Calculated properties

Formula & Space group & System & Method & Remark & Result & observed \\
\hline
CoIr$_{3}$Mn$_{4}$Rh$_{4}$Si$_{4}$ & #215 & - & MACE-MPA-0 (machine-learned potential) & - & volume 13 Å³ per atom & - \\
CrCsO2 & Fd-3m & - & r2SCAN+rVV10 & - & volume 19 Å³ per atom & - \\
BeMgSe$_{4}$Zn$_{2}$ & #121 & - & MACE-MPA-0 (machine-learned potential) & - & lowest optical phonon at the zone centre (negative if imaginary) 75.89 cm⁻¹ & - \\
Au$_{4}$Bi$_{4}$Cu & #121 & - & HSE & - & calculated band gap 0.0 eV & - \\
Y2PdMn3Sn4 & P-4m2 & - & PET-OMat-S (machine-learned potential) & - & bulk modulus 62 GPa & - \\
CuPtNiGa & P4/nmm & - & DFT-LDA & - & density of states within about 0.2 eV of the Fermi level 0.408 states/eV per atom & - \\
CdSnZn2Te4 & I-4 & - & LDA (VWN) & - & calculated smallest direct gap 1.274 eV & - \\
S$_{3}$SrY$_{2}$ & #71 & - & r²SCAN & - & formation energy -2.3 eV per atom & - \\
KSbN2 & Fd-3m & - & r²SCAN & - & density 3.638 g/cm³ & - \\
FeIrMn$_{4}$Ta$_{2}$ & #6 & - & N12 & not the ground state & net magnetic moment 0.6 μB per atom & - \\
Mn2Fe5Pt3 & P2/m & on the lattice of Mn2Fe5Ni3 & r²SCAN & doubtful & net magnetic moment 0.9 μB per atom & - \\
NaTlZn2P2 & P-3m1 & - & GGA-PBEsol & - & volume 21 Å³ per atom & - \\
Co$_{3}$Ni$_{4}$ & #139 & +1.6% [001] uniaxial strain & GGA-PBEsol & - & volume 10 Å³ per atom & - \\
B11 AuTi & - & (001) plane strained biaxially by -2% & DFT-LDA & - & density of states within about 0.2 eV of the Fermi level 0.508 states/eV per atom; mean Fermi velocity 4.160 10⁵ m/s; mean in-plane stress, positive in tension -3.661 GPa & - \\
Ba2Pt4Sn3Bi & P-4m2 & - & r²SCAN & - & density 10.83 g/cm³; mean distance to the nearest neighbour 2.888 Å; lattice constant a 4.836 Å; lattice constant c 10.62 Å; mean distance from the Pt site to its first shell of neighbours 2.744 Å & - \\
Mo$_{3}$O$_{8}$Ta & #148 & - & HSE & doubtful: the result may have an error that comes from the set-up or the analysis & largest spin moment on one atom 1.591 μB & - \\
Bi$_{4}$Sb$_{2}$Se$_{3}$ & #164 & - & GLLB-SC & - & hole mass (harmonic mean over directions) 0.194 m_e & - \\
C$_{28}$H$_{32}$CdO$_{9}$ & #5 & under an applied pressure of 3 GPa & r2SCAN+D3(BJ) & - & volume 8 Å³ per atom & C28H32CdO9 (C2) at ambient pressure: volume 9.73 Å³/atom (295 K, diffraction) \\
N$_{5}$Ta$_{4}$ & #87 & - & GGA-PBEsol & - & volume 11 Å³ per atom & - \\
CMo$_{2}$Sn & #160 & - & optB88-vdW & - & density of states within about 0.2 eV of the Fermi level 0.713 states/eV per atom; mean Fermi velocity 3.889 10⁵ m/s & - \\
Sc2Co3Al & P63/mmc & - & r²SCAN & doubtful: a missing or small moment may come from starting with too little spin, or none & formation energy -0.3 eV per atom & - \\
FeSc$_{6}$Se$_{2}$ & #189 & - & PBEsol+DMFT & - & largest lasting moment of a d shell in the paramagnet 0.325 μB; largest instantaneous moment of a d shell 1.810 μB; mass enhancement of the quasiparticles 1.077 & - \\
Mo$_{2}$Se$_{5}$TeZr & #156 & - & HSE & - & density of states within about 0.2 eV of the Fermi level 0.161 states/eV per atom & - \\
As$_{8}$Ge$_{3}$SiZn$_{4}$ & #5 & - & DFT-LDA & - & density of states within about 0.4 eV of the Fermi level 0.122 states/eV per atom & - \\
Mg$_{3}$S$_{4}$Se$_{2}$Zn$_{3}$ & #156 & - & GGA-PBEsol & - & bulk modulus 63 GPa & - \\
CsPZn & #187 & -2.4% uniaxial deformation along [1$\bar{1}$00], cell otherwise fixed & r2SCAN+D3(BJ) & doubtful & mean electron effective mass 0.36 electron masses & - \\
WMo2Se6 & P-6m2 & -1.5% biaxial strain in the (0001) plane & GFN1-xTB (tight binding) & doubtful: it relaxed to a cell whose proportions differ from the given one's by over 8% & calculated band gap 1.1 eV & - \\
In$_{4}$PdPt & #123 & - & PET-OMat-S (machine-learned potential) & - & shear modulus (Hill average) 25.95 GPa; Young's modulus (Hill average) 69.80 GPa; elastic constant C11 112.6 GPa; elastic constant C12 53.73 GPa; elastic constant C13 58.77 GPa; elastic constant C33 107.9 GPa & - \\
Ti2I5Br & Amm2 & +2% biaxial strain in the (001) plane & DFT-LDA & - & volume 31 Å³ per atom & - \\
TiFe6Ge6 & Immm & on the lattice of MnFe6Ge6 & GGA-PBEsol & - & net magnetic moment 0.6 μB per atom & - \\
Al$_{8}$AsN$_{4}$P$_{3}$ & #8 & +1.5% [010] uniaxial strain & OFR2 & - & volume 15 Å³ per atom & - \\
Ga$_{5}$NiU & #123 & - & r²SCAN & not the ground state & density of states within about 0.2 eV of the Fermi level 0.567 states/eV per atom; spin polarisation near the Fermi level 21.25 %; largest spin moment on one atom 2.168 μB & - \\